crystal; space group; case; functional; mean atomic volume [Å³/atom]; experiment
Hg2CdCl4; C2/m; -; HSE06+D3; 26; -
Y3Ni2; R-3; -; r2SCAN; 23; Y3Ni2 (P41212): volume = 23.09 Å³/atom (diffraction)
Na5Li4Ta3S12; P2/c; -; HSE06; 19; -
CaPd2B2C; I4/mmm; -; r2SCAN; 13; -
Li2Zn3SiSb4; I-42m; -; PBEsol; 23; -
PbCl2; P-62m; -; r2SCAN+rVV10; 25; PbCl2 (Pnma): volume = 25.91 Å³/atom (diffraction)
TaWB3; Cmcm; -; r2SCAN; 10; -
MnAlB; Cmcm; -; PBE; 10; -
Ti3W2NiSi3; Amm2; -; r2SCAN; 14; -
Na3BaSrN; P-3m1; -; r2SCAN; 36; -
NaTl2F3; I4/mmm; -; r2SCAN+rVV10; 18; -
Li3AuN4; P-3m1; -; r2SCAN; 11; -
Li3CuGeS4; P-42m; -; rev-vdW-DF2; 18; -
LiAs3O4Cl2; P1; -; r2SCAN+rVV10; 16; -
NdTiO2N; P21/c; NSP calculation; r2SCAN; 12; -
LiBiSeS; Cmc21; -; r2SCAN+D4; 25; -